Computed values

calcite lutetium borate by GGA-PBEsol => ρ$_{calc}$ 6.908 g/cm^3, mean distance to the closest neighbouring atom 1.553 angstrom, lattice constant a 4.921 angstrom, c 16.08 angstrom, mean Lu-site bond distance (CN = 6) 2.230 angstrom; vs lab value: a = 4.913, c = 16.214 Å (calcite type); LuBO3 (phase not stated): density = 6.9 g/cm³
cubic HfAu$_2$Sn (space group Fm$\bar{3}$m) by MACE-MPA-0 (machine-learned potential) => volume per atom 20.4 Å^3/atom
trigonal Pt$_2$Al$_3$ (space group P$\bar{3}$m1) by GGA-PBEsol => ρ$_{ab}$ (phonon-limited, 300 K) 5.266 uOhm cm, 300 K lattice-scattering resistivity along c 9.350 uOhm cm, electron-phonon coupling strength λ 0.168, conduction-electron mean free path at room temperature 29.45 nm
hexagonal KZnSb (space group P$\bar{6}$m2), under biaxial strain of +1.5% in the (0001) plane by PBE0 => computed direct band gap 1.983 eV
α-Sn (space group Fd-3m), +1% biaxial strain in the (001) plane by PET-OMAD-S (machine-learned potential) (remark: without LO-TO splitting) => ω$_{max}$(Γ) 180 cm-1; vs lab value: Sn (alpha (diamond cubic), Fd-3m): highest zone-centre phonon = 196.7 cm⁻¹ (film, 300 K, Raman mapping)
hexagonal VNb$_2$CN$_2$ (space group P$\bar{6}$m2) by r²SCAN => frequency of the lowest Γ-point optical mode (negative values denote imaginary frequencies) 158.8 cm-1
trigonal Nb$_2$C (diniobium carbide) (space group P$\bar{3}$m1), at 3 GPa by GGA-PBEsol => DOS within ~0.2 eV of E$_F$ 0.485 states/eV per atom, mean carrier speed at the Fermi energy 3.091 10⁵ m/s, orientationally averaged ρλ figure of merit 17.38 10⁻¹⁶ Ω m², basal-plane resistivity scaling figure of merit (ρ$_{0λ}$) 17.61 10⁻¹⁶ Ω m², ρλ product along [001] 16.94 10⁻¹⁶ Ω m²
cubic BN (boron nitride) (space group F$\bar{4}$3m), under biaxial strain of -1% in the (001) plane by GGA-PBEsol => computed band gap 4.23 eV; vs lab value: unstrained BN (zincblende, F-43m): band gap = 6.4 eV (300 K, indirect)
rutile-type silica, at 2.5 GPa by GGA-PBEsol => relative volume change -0.847 %
hexagonal Na3Sb (space group P63/mmc), +2% biaxial strain in the (0001) plane by rSCAN => volume per atom 30.5 Å^3/atom; vs lab value: unstrained Na3Sb (P63/mmc): volume = 29.48 Å³/atom (diffraction)
zinc-blende SiGe (space group F-43m) by mBJ => m$_h$* (harmonic average over directions) 0.189 m₀
rhombohedral CdSnS$_2$ (space group R3m), fixed CdZnS$_2$ cell by PET-MAD-S 1.6 (machine-learned potential) (remark: without LO-TO splitting) => ω$_{max}$(Γ) 298 cm-1
trigonal NiRu$_2$Al$_3$ (space group P$\bar{3}$m1) by LDA => formation energy per atom -0.71 eV per atom
trigonal ordered In$_{0.5}$Al$_{0.5}$N (space group P3m1) by GGA-PBEsol => bulk modulus B 162 GPa
Ru3Al (space group Fm-3m) by r²SCAN => magnetic moment per atom 0.64 Bohr magnetons per atom
tetragonal MoCu (space group P4/nmm) by GGA-PBE => volume per atom 14.2 Å^3/atom
hexagonal magnesium diboride by PET-OMAD-S (machine-learned potential) => volume per atom 9.5 Å^3/atom; vs lab value: volume = 9.68 Å³/atom (diffraction)
trigonal BaAlGeH (space group P3m1), +1.6% uniaxial deformation along [0001] by SevenNet-0 (machine-learned potential) => E$_{strain}$ 0.561 meV atom⁻¹, applied uniaxial stress (σ > 0 for tension) 0.509 GPa
epsilon-hafnium dihydride, under biaxial strain of +1.6% in the (001) plane by r²SCAN => ρλ product along [001] 19.27 10⁻¹⁶ Ω m², E$_{strain}$ 3.156 meV atom⁻¹, mean in-plane normal stress in the tension-positive convention 3.573 GPa
trigonal BeZnSeTe (space group P3m1), under biaxial strain of -0.75% in the (0001) plane by GGA-PBEsol => frequency of the lowest Γ-point optical mode (negative values denote imaginary frequencies) 57.59 cm-1, direction-averaged lattice contribution to the thermal conductivity at room temperature 22.11 W/(m·K), κ$_{ph}$(300 K) perpendicular to the c axis 23.97 W/(m·K), κ$_L$ along the c axis at room temperature 18.40 W/(m·K), directionally averaged lattice thermal conductivity at room temperature without isotope scattering 24.43 W/(m·K)
WMoC (space group P3m1) by PET-OMat-S (machine-learned potential) => volume per atom 12.6 Å^3/atom
tetragonal RhPtRuAl$_3$ (space group P4mm) by r²SCAN => volume per atom 13.5 Å^3/atom
hcp yttrium by RPBE => computed band gap 0.00 eV; vs lab value: band gap = 0 eV (α, a metal, no gap)
tetragonal Ca$_3$BN$_3$ (space group P4/mmm), under biaxial strain of -3.6% in the (001) plane by MS2 => computed band gap 0.46 eV